First-principles data

Task: estimate the HSE12s result for Si5CGe4 (I-4m2) (at 12 GPa).
Answer: density of states within about 0.2 eV of the Fermi energy 0.023 states/eV per atom

Task: estimate the r2SCAN meta-GGA result for rhombohedral BaTiO3 (R3m) (+2.25% uniaxial strain along [11-20]) (remark: doubtful: two programs disagree under PBEsol).
Answer: static dielectric constant 97
Measurements on unstrained BaTiO3 (trigonal perovskite, R3m) find a static permittivity of 500 (173 to 203 K, approximate, below 100 MHz).

Q: What does HSE06 hybrid DFT give for InAl2B2N5 (Imm2)?
A: The calculated lowest direct bandgap is 3.522 eV.

Task: estimate the rev-vdW-DF2 result for Ta3Ru (Pm-3n).
Answer: volume 17 Å3/atom

Task: estimate the MS-PBEl result for TiN (P63/mmc) (started as wurtzite).
Answer: volume 11 Å3/atom
Experimentally, TiN (Fm-3m) has a volume of 9.49 Å³/atom (diffraction).

Q: What does GGA-PBEsol give for Cd5ZnS5Se (P3m1) (remark: without LO-TO splitting)?
A: The ω_max(Γ) is 317 cm⁻¹.

Task: estimate the GGA-PBEsol result for La3Tl3S3TeSe2 (Cm) (+3.6% shear strain between [100] and [010]).
Answer: energy relative to the unstrained structure 2.822 meV atom⁻¹ and shear stress τ 0.828 GPa

Q: What does r2SCAN meta-GGA give for ZrTiSn2C4 (P3m1)?
A: The ΔH_f is 0.2 eV per atom.

Task: estimate the r2SCAN meta-GGA result for Ti3SiC (Pm-3m) (on the lattice of Ti3GaC).
Answer: density of states within about 0.2 eV of the Fermi energy 0.978 states/eV per atom, Drude plasma energy ħω_p averaged over directions 2.685 eV and direction-averaged ρλ 15.27 10⁻¹⁶ Ω m²

Q: What does PET-OMat-S (machine-learned potential) give for MgSi (P21/m)?
A: The ΔH_f is 0.0 eV per atom.

Task: estimate the HSE06 hybrid DFT result for BaRhCu2 (R3m).
Answer: calculated band gap E_g 0.0 eV

Task: estimate the HSE06 hybrid DFT result for InAlP2 (R3m) (+3% biaxial strain in the (11-20) plane).
Answer: calculated lowest direct bandgap 1.696 eV
In the lab, In0.5Al0.5P (zincblende random alloy, F-43m) shows a smallest direct gap of 2.6 eV (film, low-temperature optical absorption).

Q: What does r2SCAN meta-GGA give for CaTl2Br4 (C2/m)?
A: The directional harmonic mean hole mass ⟨1/m_h*⟩⁻¹ is 1.160 m0, the G_Hill is 8.04 GPa, the Young's modulus (Voigt–Reuss–Hill average) is 19.89 GPa, the isotropic Poisson ratio (VRH) is 0.237 and the polycrystalline longitudinal elastic wave velocity v_l is 2.106 km/s.

Q: What does PET-OMat-S+D3(BJ) (machine-learned potential) give for NaKBr2 (Fm-3m)?
A: The volume is 28 Å3/atom.

Task: estimate the r2SCAN meta-GGA result for RuRh2Al4 (Cmmm).
Answer: ΔH_f -0.9 eV per atom

Q: What does GGA-PBEsol give for In2Ga2N3Sb (Pm)?
A: The ΔH_f is 0.0 eV per atom.

Q: What does DFT-LDA give for Al5N2P2As (Imm2) (remark: doubtful: it includes the strain energy of another functional's geometry)?
A: The ΔH_f is -0.8 eV per atom.

Task: estimate the r2SCAN meta-GGA result for HfZr5As8 (I-4).
Answer: volume 19 Å3/atom

Q: What does GGA-PBEsol give for ZrO2 (P42/nmc)?
A: The C33 is 311.5 GPa, the C44 is 34.17 GPa, the isotropic Poisson ratio (VRH) is 0.322, the polycrystalline longitudinal elastic wave velocity v_l is 6.905 km/s, the polycrystalline transverse sound velocity is 3.536 km/s and the θ_D^el is 528.7 K.
In experiments on it, the Poisson's ratio is 0.31 (tetragonal, TZP ceramic). In experiments on ZrO2 (phase not stated), the longitudinal speed of sound is 7020 m/s (ceramic, sample density 5.70 g/cm3) and the transverse speed of sound is 3660 m/s (ceramic, sample density 5.70 g/cm3).

Q: What does HISS give for TiAgZnIn (P4mm)?
A: The calculated band gap E_g is 0.0 eV.

Task: estimate the r2SCAN meta-GGA result for TiAuAl (F-43m) (on the lattice of ZrAuAl).
Answer: calculated lowest direct bandgap 0.898 eV

Task: estimate the PET-OMat-S (machine-learned potential) result for LiCl (P63/mmc).
Answer: volume 20 Å3/atom
In the lab, LiCl (Fm-3m) shows a volume of 17.00 Å³/atom (diffraction).

Task: estimate the HSE06 hybrid DFT result for NaAgGa2Te4 (I-4) (-1.5% biaxial strain in the (001) plane).
Answer: calculated band gap E_g 1.7 eV

Q: What does r2SCAN meta-GGA give for LiBS2 (I-42d)?
A: The lowest q = 0 optical phonon frequency ν_opt (minus sign if imaginary) is 165.9 cm⁻¹, the average high-frequency dielectric constant is 5.097, the directionally averaged long-wavelength refractive index is 2.258 and the signed birefringence (n_ε − n_ω) is 0.014.

Q: What does GGA-PBEsol give for GeSi6C7 (R3m)?
A: The directional harmonic mean hole mass ⟨1/m_h*⟩⁻¹ is 0.616 m0, the G_Hill is 180.2 GPa, the Young's modulus (Voigt–Reuss–Hill average) is 423.2 GPa, the C11 is 480.0 GPa and the C12 is 112.5 GPa.

Task: estimate the AM05 result for HfZrN2 (P-3m1).
Answer: volume 12 Å3/atom

Task: estimate the HSE06 hybrid DFT result for CsLiGeF6 (P312) (+1.5% biaxial strain in the (0001) plane).
Answer: calculated band gap E_g 8.4 eV

Q: What does AM05 give for MgPtSi (P4/nmm) (on the lattice of MgNiSi)?
A: The density of states within about 0.2 eV of the Fermi energy is 0.362 states/eV per atom.

Q: What does r2SCAN+rVV10 give for Cd3BeSe4 (R3m)?
A: The ΔH_f is -0.7 eV per atom.

Q: What does evGW@r2SCAN give for F (P63/m) (at 4 GPa)?
A: The calculated band gap E_g is 13.2 eV.

Q: What does r2SCAN meta-GGA give for Li2AgAuZrS4 (I222)?
A: The directional harmonic mean hole mass ⟨1/m_h*⟩⁻¹ is 0.795 m0.

Q: What does HSE06 hybrid DFT give for AlIn6GaN8 (P3m1)?
A: The calculated lowest direct bandgap is 1.089 eV.